First-principles data

| Compound | Symmetry | System | Theory | Remark | Formation enthalpy [eV per atom] | experimental value |
|---|---|---|---|---|---|---|
| monoclinic Sn2GeC | No. 6 | - | LDA | - | 0.6 | - |
| rhombohedral PdNi | No. 166 | initially CuPt-type | LDA | doubtful: it includes the strain energy of another functional's geometry | 0.1 | - |
| CuPt-ordered InAlP2 | R3m | - | GGA-PBE | - | -0.4 | - |
| monoclinic Mg3Zn5O8 | No. 6 | Pm-type order, 54% pairs of dissimilar atoms | LDA | - | -2.2 | - |
| monoclinic YAlN2 | No. 6 | - | PET-OMat-S (machine-learned potential) | - | -1.3 | - |
| orthorhombic Fe3NiB4 | No. 31 | - | SevenNet-0 (machine-learned potential) | - | -0.4 | - |
| diaspore (AlHO2) | - | - | GGA-PBE | - | -2.3 | formation enthalpy = -1000 kJ/mol (evaluated fit to measured solubilities and phase equilibria) |
| η-AuSn4 | No. 68 | - | revPBE | doubtful: it includes the strain energy of another functional's geometry | 0.0 | AuSn4 (η, Aea2): formation enthalpy = -38.7 kJ/mol, or -0.0802 eV/atom (273 K) |
| trigonal PbSiGe2 | No. 156 | - | r²SCAN | doubtful: it includes the strain energy of another functional's geometry | 0.2 | - |
| cubic Nd4NiCd | No. 216 | - | GGA-PBE | - | -0.2 | - |
| Zr2NO | R-3m | - | SevenNet-0 (machine-learned potential) | - | -2.0 | - |
| tetragonal TaCuAl2 | No. 139 | - | PET-OMat-S (machine-learned potential) | - | 0.0 | - |